DFT results

TaV2C3 (space group P4/nmm, no. 129) by DFT (r2SCAN) => volume 9.8 Å³/atom
Ag2MnPbS4 (space group I-42m, no. 121) by PET-OMat-S (machine-learned potential) => volume 24.2 Å³/atom
BaZnGeSi2 (space group I-4m2, no. 119) by PET-MAD-S 1.6 (machine-learned potential) => volume 21.0 Å³/atom
Li2RhIn (space group F-43m, no. 216) by r²SCAN+rVV10 => volume 15.2 Å³/atom
PbFCl-type CeOBr by DFT (PBEsol) => volume 20.2 Å³/atom
CaLi2Zn2 (space group I4/mmm, no. 139) by DFT (PBEsol) => volume 19.7 Å³/atom
CuAu-I-type PtMn, ε_biax = +2.25% in the (110) plane by hybrid DFT (HSE06) => volume 15.6 Å³/atom [experiment: unstrained PtMn (P4/mmm): volume = 14.66 Å³/atom (diffraction)]
4H-Ge, ε_biax = +3.6% in the (11-20) plane by DFT-LDA => volume 23.5 Å³/atom [experiment: unstrained Ge (Fd-3m): volume = 22.63 Å³/atom (298 K, diffraction)]
Zr2Te (space group P-3m1, no. 164) by DFT (r2SCAN) => volume 24.8 Å³/atom
ordered PbS0.5Se0.5 (space group I41/amd, no. 141) by DFT (PBEsol) => volume 27.1 Å³/atom
ordered CdS0.6Se0.4 (space group I-4m2, no. 119) by DFT (r2SCAN) => volume 26.7 Å³/atom
IrRhCdAl (space group F-43m, no. 216) by OFR2 => volume 14.8 Å³/atom
ordered Sc0.5Ga0.25Al0.25N (space group I-4, no. 82), ε_biax = +2.4% in the (001) plane by MACE-MPA-0 (machine-learned potential) => volume 12.9 Å³/atom
KNaNb2O6 (space group Pm) by SevenNet-0 (machine-learned potential) (remark: doubtful) => volume 13.4 Å³/atom
TaAg (space group C2/m, no. 12) by hybrid DFT (HSE06) => volume 17.4 Å³/atom
CaTiIrIn (space group F-43m, no. 216) by DFT (r2SCAN) => volume 18.3 Å³/atom
Cd2ZnSTe2 (space group Imm2, no. 44) by DFT (PBEsol) => volume 28.6 Å³/atom
CsCl-type CsI (space group Pm-3m) by vdW-DF => volume 49.8 Å³/atom [experiment: volume = 47.62 Å³/atom (diffraction)]
MgAgBi (space group P4/nmm) by hybrid DFT (HSE06) => volume 23.7 Å³/atom
V3Cu2 (space group I4/mmm, no. 139) by mBEEF => volume 12.5 Å³/atom
Ti2TaCu3 (space group P2/m, no. 10) by MS1 => volume 14.2 Å³/atom
Nb2TiSiC4 (space group P3m1) by DFT (PBEsol) => volume 12.7 Å³/atom
Al2SbBi (space group I-42d, no. 122) by DFT (r2SCAN) => volume 30.8 Å³/atom
BaGaAlSe4 (space group P4/nbm), +1.5% biaxial strain in the (001) plane by DFT (PBEsol) => volume 28.9 Å³/atom
Al4As3Bi (space group P-43m, no. 215) by DFT (PBEsol) => volume 24.9 Å³/atom
Zr3N2 (space group R-3m, no. 166), under 4.5 GPa pressure by r²SCAN+SOC => volume 14.2 Å³/atom
PbCl2 (space group P21/m, no. 11), ε_biax = +0.5% in the (100) plane by DFT (r2SCAN) => volume 29.9 Å³/atom [experiment: unstrained PbCl2 (Pnma): volume = 25.91 Å³/atom (diffraction)]
KSeAsS (space group Cc) by PBE0 => volume 33.1 Å³/atom
Cu2InGaS4 (space group I-42m) by hybrid DFT (HSE06) => volume 20.2 Å³/atom
Nb6PtGa (space group Pm-3, no. 200) by DFT-LDA => volume 16.4 Å³/atom
LiSeO3F (space group C2/m, no. 12) by SevenNet-l3i5+D3(BJ) (machine-learned potential) => volume 13.9 Å³/atom
HfTa2NbC4 (space group Pmm2, no. 25) by DFT (r2SCAN) => volume 11.4 Å³/atom